Simulation summary

(001) ramsdellite MnO2 surface, t_film = 9.3 Å by PW91 (remark: not the ground state) -> calculated energy gap 0.45 eV [experiment: bulk MnO2 (β, P42/mnm): band gap 0.26 eV]
indium gallium sulfide (InGaS2), nanosheet by HSEsol -> calculated energy gap 2.96 eV
(101) body-centered tetragonal C surface, 6.5-Å-thick slab passivated with hydrogen by DFT-LDA -> calculated energy gap 2.37 eV [experiment: bulk C (phase not stated): band gap 5.5 eV (indirect)]
Sr3GaN3 (P63/m) by PW91 -> calculated energy gap 0.59 eV
(110) zinc-blende SnC surface, 7.2-Å-thick slab passivated with hydrogen by HSE06@PBE -> calculated energy gap 2.89 eV
BiSb3Te6 (#8), nanosheet, 2-layer slab by PBE+D3(BJ) -> calculated energy gap 0.42 eV [experiment: bulk BiSb3Te6 (alloy, R-3m): band gap 0.17 eV (FTIR absorption edge)]
(10-10) wurtzite ZnTe surface (#186), t_film = 11.1 Å by HSE06@PBE -> calculated energy gap 2.56 eV [experiment: ZnTe (P63mc): band gap 2.3 eV (nanostructure, micro-photoluminescence of single nanowires at room temperature)]
(100) TiBrCl surface (#129), t_film = 11.5 Å by HSEsol -> calculated energy gap 2.82 eV
GeSiO4 (#5) by DFT (PBEsol) -> calculated energy gap 4.09 eV
aluminum sulfide (Al2S3) (#167) by HSE06 hybrid DFT -> calculated energy gap 3.40 eV [experiment: Al2S3 (P61): band gap 4.1 eV]
thallium iodide (TlI), slab model of the (110) surface, ~15 Å thick, outermost Tl replaced by In by DFT-LDA -> calculated energy gap 0.95 eV
Hf2ZrCN2 (P-3m1), (10-10) surface, 11.3 Å film by optB88-vdW -> calculated energy gap 0.00 eV
Hf2ZrC3 (P-3m1), (10-10) surface, 11.3 Å film by DFT (PBEsol) -> calculated energy gap 0.00 eV
half-Heusler ScAuSn (F-43m) by HSE06 hybrid DFT -> calculated energy gap 0.33 eV
(11-20) Ga3PAsSb surface (#156), t_film = 6.1 Å by DFT (PBE) -> calculated energy gap 0.22 eV
ZnWO4 (P2/c), (001) surface, 7.5 Å film by HSE06@PBE -> calculated energy gap 4.56 eV
In5P4As (#119) by DFT (PBE) -> calculated energy gap 0.21 eV
Ge2Si3 (#12) by PBE0@PBE -> calculated energy gap 1.62 eV
copper silver aluminum sulfide (CuAgAl2S4) (#82) by HSE06 hybrid DFT -> calculated energy gap 2.93 eV
tungsten molybdenum silicide (W2MoSi6) (#12), (100) facet, t_film = 11.7 Å by r2SCAN+SOC -> calculated energy gap 0.00 eV
(010) MgCd3S2Se2 surface (#8), t_film = 10.5 Å by DFT (PBEsol) -> calculated energy gap 1.72 eV
monoclinic ZrO2 (#14) by r2SCAN+rVV10 -> calculated energy gap 4.12 eV [experiment: band gap 5.5 eV]
(101) L10 NiFe surface, t_film = 10.3 Å by DFT (PBEsol) -> calculated energy gap 0.00 eV
AgCuS (Cmcm) by DFT (PBE) -> calculated energy gap 0.23 eV [experiment: AgCuS (room-temperature orthorhombic (beta), Cmc21): band gap 0.9 eV (optical diffuse reflectance)]
ZrSnS4 (Imma), (110) surface, 7.7 Å film by optB88-vdW -> calculated energy gap 0.87 eV
rock-salt ZnO (Fm-3m), (001) surface, 6.5 Å film by HSE06@PBE -> calculated energy gap 2.29 eV [experiment: bulk ZnO (wurtzite, P63mc): band gap 3.37 eV (bulk)]
Ga2Al3P3As2 (#44) by PBE0@PBE -> calculated energy gap 2.80 eV
Zn2STe (#160) by HSE06@PBE -> calculated energy gap 1.14 eV [experiment: ZnS0.5Te0.5 (alloy): band gap 2.36 eV]
Ru-Ni-Cu compound Ru2Ni2Cu (#12), (001) facet, t_film = 10.8 Å by DFT (PBE) -> calculated energy gap 0.00 eV
Mn-Bi compound MnBi (#194), (11-20) facet, t_film = 4.2 Å by DFT (PBEsol) -> calculated energy gap 0.00 eV [experiment: bulk MnBi (low-temperature phase, NiAs type, P63/mmc): band gap 0 eV (metallic, no gap)]
(001) orthorhombic Sb2O3 surface (#56), t_film = 5.4 Å by DFT (PBE) -> calculated energy gap 0.55 eV [experiment: bulk Sb2O3 (Pccn): band gap 3.32 eV (powder, UV-Vis diffuse reflectance)]
BN (F-43m), (110) surface, 5.1 Å film by LAK -> calculated energy gap 3.42 eV [experiment: bulk BN (cubic, F-43m): band gap 6.4 eV]